Simulation summary

1. hexagonal Na<sub>3</sub>Sb, Mg substitutional on Na (11-fold site), 1 in 18: PW91 (remark: doubtful) total magnetic moment per cell 0.000 μ_B, largest atomic spin magnetic moment 0.000 μ_B
2. BiSbTe3, sheet: HSEsol calculated largest gap near E<sub>F</sub> 1.121 eV, calculated ε(lowest unoccupied) − ε(highest occupied) 1.121 eV
3. HfZrW4 (F-43m), neutral W-on-Zr antisite, 24-atom cell: revPBE average DOS within approximately ±0.4 eV of the Fermi level 0.473 states/eV per atom
4. Ni4GeSi3 (Pm), Co substituting for Si (site 1 of 3), 1 in 12: DFT (PBE) average DOS within approximately ±0.4 eV of the Fermi level 0.376 states/eV per atom, DOS spin polarization near E<sub>F</sub> -20.86 %, total magnetic moment per cell 1.99 μ_B, largest atomic spin magnetic moment 1.701 μ_B
5. Ag (0001) (R-3m), 14.6 Å film: SCC-DFTB (tight binding) surface energy 1.1 J m⁻² [measured: Ag (Fm-3m): mean surface energy = 1.14 J/m² (crystal-vapour)]
6. PtCo<sub>2</sub>Si<sub>6</sub> (Immm), neutral vacant Si site (9-fold site), 36-atom cell, from the pure elements: DFT (PBE) E<sub>form</sub> 1.5 eV
7. cubic CsCdCl3 (Pm-3m): DFT (PBEsol) G<sub>VRH</sub> 16.31 GPa, VRH-averaged elastic modulus E 42.49 GPa, second-order elastic constant C<sub>11</sub> 65.09 GPa, second-order elastic constant C<sub>12</sub> 21.34 GPa, second-order elastic constant C<sub>44</sub> 13.38 GPa, Poisson's ratio (Voigt–Reuss–Hill average) 0.303
8. HfNbNO3 (P21), (100) surface, 14.9 Å film: DFT (r2SCAN) surface energy 1.5 J m⁻²
9. KCoO<sub>2</sub> (I-4), neutral vacant O site, 32-atom cell, from the pure elements: DFT (PBE) E<sub>form</sub> 2.6 eV
10. W3SiGe5 (Fmm2), (010) surface, 21.2 Å film: MACE-MPA-0 (machine-learned potential) surface energy 1.2 J m⁻²
11. BeZnO<sub>2</sub> (110) (I-42d), 6.1 Å film: HSE06@PBE calculated direct band gap 4.646 eV
12. ordered Zr<sub>0.5</sub>Ti<sub>0.5</sub>Si<sub>2</sub> (P2<sub>1</sub>/m): DFT (PBE) a-axis lattice constant 7.241 Å, unit-cell parameter b 3.628 Å, lattice constant c 7.350 Å, crystallographic density D<sub>x</sub> 4.462 g/cm3, mean distance to the closest neighbouring atom 2.538 Å, β (conventional cell) 104.3 degrees
13. InAl6P7 (Cm), neutral Al vacancy (site 3 of 6), 42-atom cell, from the pure elements: DFT (LDA) (remark: doubtful: it includes the strain energy of another functional's geometry) E<sub>form</sub> 5.3 eV
14. ordered Cd<sub>0.5</sub>Hg<sub>0.5</sub>Te (11-20) (P3m1), 9.2 Å film: DFT (r2SCAN) CBM depth below vacuum 3.9 eV
15. W<sub>2</sub>SSe<sub>2</sub>Te (Cm), sheet, 2 layers: DFT (LDA) (remark: doubtful) CBM depth below vacuum 3.6 eV
16. cubic RuTe<sub>2</sub>, neutral vacant Te site, 24-atom cell, Te-rich: MACE-MPA-0 (machine-learned potential) E<sub>form</sub> 3.8 eV
17. InGaAsSb (11-20) (P3m1), 6.5 Å film: DFT (PBEsol) surface energy 0.5 J m⁻²
18. PtIrGeSi (100) (Pmn2<sub>1</sub>), 5.4 Å film: DFT (PBEsol) average DOS within approximately ±0.2 eV of the Fermi level 0.487 states/eV per atom
19. ordered CuBr<sub>0.25</sub>Cl<sub>0.75</sub> (P-43m): PBE+SOC ΔH<sub>f</sub> -0.4 eV per atom
20. ordered GaTe<sub>0.5</sub>Se<sub>0.5</sub> (P6<sub>3</sub>mc), sheet, 3 layers: HSE06@PBE calculated direct band gap 1.272 eV [measured: GaTe0.5Se0.5 (alloy, monoclinic, C2/m): band gap = 1.8 eV (nanostructure, photoluminescence)]
21. SrAgAs (P63/mmc): PET-OMat-S+D3(BJ) (machine-learned potential) average volume per atom 24 Å3/atom [measured: volume = 24.55 Å³/atom (diffraction)]
22. KSb<sub>2</sub> (010) (C2/m), 8.4 Å film: DFT (PBE) calculated direct band gap 0.377 eV
23. Sc<sub>2</sub>GeSiO<sub>7</sub> (Cm): DFT (PBEsol) (remark: doubtful) hole effective mass (harmonic mean over directions) 2.755 m0
24. FeCo<sub>2</sub>Pt (010) (C2/m), 5.2 Å film: DFT (LDA) work function φ 4.9 eV